Simulation summary

DFT (r2SCAN) run on orthorhombic Na2CaSe2 (space group Pbcn) finished: volume = 29 Å³/atom
hybrid DFT (HSE06) run on rhombohedral ordered Cs1.5K0.5O (space group R-3m) finished: volume = 34 Å³/atom
r2SCAN+U run on orthorhombic FePO4 (space group C2221) finished: volume = 15 Å³/atom; vs observed: FePO4 (P3121): volume 13.73 Å³/atom (diffraction)
DFT (r2SCAN) run on monoclinic FeCr4VS8 (space group P2/m) finished: volume = 17 Å³/atom
DFT (r2SCAN) run on monoclinic KMoF4 (space group C2/c) finished: volume = 16 Å³/atom
r2SCAN+D4 run on SO2F2 (space group P41212) finished: volume = 15 Å³/atom
r2SCAN+rVV10 run on orthorhombic HgAu2SnSe4 (space group I222) finished: volume = 27 Å³/atom
DFT (PBE) run on cubic Sc2RuGa (space group Fm-3m) finished: volume = 18 Å³/atom